Computed values

Formula; Symmetry; Functional; Clamped-ion permittivity ε∞ computed with the r2SCAN functional; measured
YFe3RhAs12; P21/m; DFT (r2SCAN); 25.22; -
vanadium technetium telluride VTcTe; No. 216; DFT (r2SCAN); 30.05; -
beryllium silicate (Be2SiO4); No. 148; DFT (r2SCAN); 2.74; -
Ga3Mo4Se10S; No. 143; DFT (r2SCAN); 10.17; -
Cs2ScRe(CN)6; No. 225; DFT (r2SCAN); 4.28; -
LaFe6Pd2TlSb24; No. 148; DFT (r2SCAN); 32.21; -
copper zinc oxide Cu2ZnO2; No. 139; DFT (r2SCAN); 3.90; -
NaNbO3; R3c; DFT (r2SCAN); 4.83; -
Li2O; Pn-3m; DFT (r2SCAN); 2.84; Li2O (Fm-3m): electronic permittivity 2.68 (infrared reflectivity)
rubidium copper hafnium sulfide RbCuHfS3; No. 63; DFT (r2SCAN); 6.50; -
titanium dioxide (TiO2); No. 60; DFT (r2SCAN); 6.88; TiO2 (rutile, P42/mnm): electronic permittivity 7 (single crystal, direction not clearly stated)
skutterudite Ge3Ir2Se3; -; DFT (r2SCAN); 13.57; -
hafnium carbodiimide (Hf(CN2)2); No. 14; DFT (r2SCAN); 5.18; -
hafnium zirconium titanium oxide HfZr2TiO8; No. 4; DFT (r2SCAN); 5.25; -
Zn2SnP2Te; I-4m2; DFT (r2SCAN); 10.18; -
ZrTaSiBO8; I-4m2; DFT (r2SCAN); 4.40; -
sodium trisulfide (Na2S3); No. 8; DFT (r2SCAN); 4.24; -
zinc beryllium selenide ZnBe3Se4; No. 31; DFT (r2SCAN); 5.78; -
In3AsSe3; No. 8; DFT (r2SCAN); 7.97; -
NaCdBS3; No. 9; DFT (r2SCAN); 4.76; -
lanthanum scandium aluminum oxide La2ScAlO6; No. 14; DFT (r2SCAN); 4.55; -
magnesium platinum fluoride MgPtF6; No. 148; DFT (r2SCAN); 2.56; -
strontium silver phosphide SrAgP; No. 194; DFT (r2SCAN); 10.90; -
Li3Zr2TiRh3Sn2Ge; No. 44; DFT (r2SCAN); 17.65; -